Simulation summary

AuAlS2 (C2/c, monoclinic) by SCAN => theoretical lowest direct band-gap energy E_dir 1.434 eV
Ag2MgSnS3Se (Cm, monoclinic) by HSE06 => theoretical lowest direct band-gap energy E_dir 1.478 eV, orientationally averaged effective hole mass (harmonic average) 0.492 mₑ
Ba3NF3 (P21/m, monoclinic) by r²SCAN => theoretical lowest direct band-gap energy E_dir 1.913 eV
Sn3S2Se4 (P3m1, trigonal), -0.5% strain applied along the [0001] axis by HSE06+D3(BJ) => theoretical lowest direct band-gap energy E_dir 1.701 eV, strain energy 0.068 meV atom⁻¹, axial stress under uniaxial loading (tensile positive) -0.189 GPa
cadmoselite (cadmium selenide), -0.75% strain applied along the [11-20] axis by TPSSh => theoretical lowest direct band-gap energy E_dir 1.381 eV [measured: unstrained CdSe (α, P63mc): band gap = 1.74 eV (298 K)]
Ba2PbS3 (P-3m1) by HISS => theoretical lowest direct band-gap energy E_dir 3.082 eV
ordered Cd0.8Hg0.2Se (I-4, tetragonal) by r2SCAN0 => theoretical lowest direct band-gap energy E_dir 1.980 eV
ordered In2STe1.5Se0.5 (P1, triclinic) by DD-RSH-CAM => theoretical lowest direct band-gap energy E_dir 2.141 eV
Pb2ClF5 (I4mm) by r²SCAN => theoretical lowest direct band-gap energy E_dir 2.881 eV
distrontium germanide (Fm-3m, cubic), -1.5% [111] uniaxial strain, lateral dimensions fixed by AM05 => theoretical lowest direct band-gap energy E_dir 0.988 eV
ordered Sc0.5Al0.5N (P4/mmm, tetragonal), +1.2% isotropic strain within the (001) plane by HSE06 => theoretical lowest direct band-gap energy E_dir 1.862 eV, strain energy 3.853 meV atom⁻¹, average in-plane normal stress (+ tensile, − compressive) 5.184 GPa
ordered Sn0.5Ge2Si0.5N4 (R3m, rhombohedral) by PBEsol => theoretical lowest direct band-gap energy E_dir 1.506 eV
HfOTe (P4/nmm, tetragonal) by ωB97X => theoretical lowest direct band-gap energy E_dir 6.380 eV
thallium(I) sulfide (P-3m1, trigonal), keeping the Tl2Se lattice by r2SCAN+SOC => theoretical lowest direct band-gap energy E_dir 0.275 eV [measured: unstrained Tl2S (R-3): band gap = 1.2 eV]
WZ indium phosphide, +1.5% strain applied along the [1-100] axis by r²SCAN => theoretical lowest direct band-gap energy E_dir 1.028 eV [measured: InP (P63mc): band gap = 1.42 eV (nanostructure, 300 K, photoluminescence)]
B4PAs2Sb (R3m, rhombohedral) by PBEsol => theoretical lowest direct band-gap energy E_dir 1.667 eV